Computed values

CaNi₃ZnAl (space group #10) | r²SCAN | volume 14.7 Å³/atom
Fr₃(HSeO₄)(SeO₄) (space group #8) | r²SCAN | volume 20.7 Å³/atom
Pb₂ThCl₈ (space group #8) | r2SCAN+rVV10 | volume 26.9 Å³/atom
Rb₂TiPoSe₂ (space group #12) | r2SCAN+rVV10 | volume 37.1 Å³/atom
MgFe3Al9 (space group C2/m) | r²SCAN | volume 14.7 Å³/atom
Ca₅Sn₂Te₂ (space group #64) | r2SCAN+rVV10 | volume 30.3 Å³/atom
CaScAu4 (space group P4/mmm) | r²SCAN | volume 19.7 Å³/atom
La3Fe (space group P-1) | r²SCAN | volume 30.9 Å³/atom
Ba3BiP (space group P21/c) | r2SCAN+rVV10 | volume 40.3 Å³/atom
Ca₂Co₇P₄ (space group #31) | r²SCAN | volume 13.0 Å³/atom
Y₃Ag₂ (space group #139) | r²SCAN | volume 25.8 Å³/atom
NaAlTi3O8 (space group Cm) | r²SCAN | volume 10.7 Å³/atom
Ag4PdF7 (space group P1) | r²SCAN | volume 14.3 Å³/atom
BaV(BF₄)F₆ (space group #62) | r²SCAN | volume 15.5 Å³/atom
Na4InRh3O8 (space group R-3m) | r²SCAN | volume 11.1 Å³/atom
Hf₃ZrSn₂C₂ (space group #156) | r²SCAN | volume 17.5 Å³/atom
Be (beryllium) (space group #194) | r²SCAN | volume 7.9 Å³/atom [observed: volume 8.11 Å³/atom (diffraction)]
La₄Te₃ (space group #12) | r2SCAN+rVV10 | volume 35.6 Å³/atom
Rb2ScF5 (space group C2/m) | r²SCAN | volume 17.3 Å³/atom
W₂RhIr₅ (space group #38) | r²SCAN | volume 14.4 Å³/atom
Ca₅Ga₄ (space group #12) | r²SCAN | volume 27.3 Å³/atom
Sr₃Pt₂Zn₉ (space group #71) | r²SCAN | volume 19.6 Å³/atom
Th₄CmO₁₀ (space group #139) | r²SCAN | volume 14.4 Å³/atom
VS2 (space group I-4m2) | r²SCAN | volume 18.3 Å³/atom